DFT results

GFN1-xTB (tight binding) run on ordered Zr0.2Ti0.8N (space group R-3m), (10-10) biaxial strain, ε = +1.6% finished: cell volume per atom = 10 Å^3/atom
SevenNet-0 (machine-learned potential) run on BaO2SSn (space group P4/mmm) finished: stiffness matrix element C44 = 33.36 GPa, ν_VRH = 0.274, vL (polycrystal) = 5.454 km/s, polycrystalline transverse sound velocity = 3.041 km/s, θD from the mean sound velocity = 381.9 K
GGA-PBEsol run on Fe2MnNi6Pd3 (space group Pmm2) finished: a-axis length = 3.618 Å, lattice parameter b = 3.634 Å, lattice parameter c = 10.85 Å, ρ = 9.759 g/cm^3, avg. NN distance rNN = 2.502 Å
GGA-PBEsol run on alpha-bismuth, (0001) biaxial strain, ε = +0.75% finished: lowest q = 0 optical phonon frequency ν_opt (minus sign if imaginary) = 62.49 1/cm
GGA-PBE run on Co7Cu (space group P4/mmm), (001) biaxial strain, ε = -0.5% finished: average DOS within approximately ±0.2 eV of the Fermi level = 1.131 states/eV per atom, spin polarization near the Fermi level = -73.10 %, largest on-site spin moment = 1.658 Bohr magnetons, strain energy = 0.387 meV/atom, avg. in-plane stress (+ = tension) = -1.115 GPa
GGA-PBE run on TaGe2 (space group Fddd) finished: average DOS within approximately ±0.2 eV of the Fermi level = 0.396 states/eV per atom
GGA-PBE run on AlGaNP (space group Pmm2), (010) biaxial strain, ε = -1% (remark: doubtful) finished: average DOS within approximately ±0.2 eV of the Fermi level = 0.042 states/eV per atom
MACE-MPA-0 (machine-learned potential) run on wurtzite zinc oxide, +1.6% strain along the [1-100] axis, no transverse cell relaxation (remark: without LO-TO splitting) finished: top zone-centre optical mode = 490 1/cm; vs experiment: unstrained ZnO (P63mc): highest zone-centre phonon 551.7 cm⁻¹ (single crystal, 10 K, inelastic neutron scattering)
MACE-MPA-0+D3(BJ) (machine-learned potential) run on AlInS3 (space group R32) finished: ΔHf = -0.9 eV atom⁻¹
MS2 run on ordered MgTi0.5Zr0.5O3 (space group R3) finished: theoretical VBM–CBM gap = 4.2 eV
PET-OMat-S (machine-learned potential) run on boron phosphide, atomically thin sheet (remark: without LO-TO splitting) finished: top zone-centre optical mode = 953 1/cm
PBE+D3(BJ) run on ordered In0.75Ga0.25Te0.25Se0.75 (space group P3m1), -1.2% uniaxial strain parallel to [1-100] finished: strain energy = 0.704 meV/atom, σ (uniaxial, tension positive) = -0.630 GPa
SCAN run on HgMg5Te6 (space group Cm) finished: mh* (harmonic average over directions) = 0.381 m0
HSE06@PBE run on Si3N4 (space group P63/m), at 15 GPa, started as P63/m finished: theoretical min. direct gap = 6.258 eV; vs experiment: Si3N4 (γ, spinel, Fd-3m) at ambient pressure: band gap 5.05 eV (direct)
GGA-PBE run on Hf2MgO5 (space group Cmcm), at the lattice parameters of MgTi2O5 (remark: doubtful) finished: mh* (harmonic average over directions) = 1.348 m0
SevenNet-0+D3(BJ) (machine-learned potential) run on GeO6Si2 (space group C2), (100) biaxial strain, ε = +0.5% finished: cell volume per atom = 13 Å^3/atom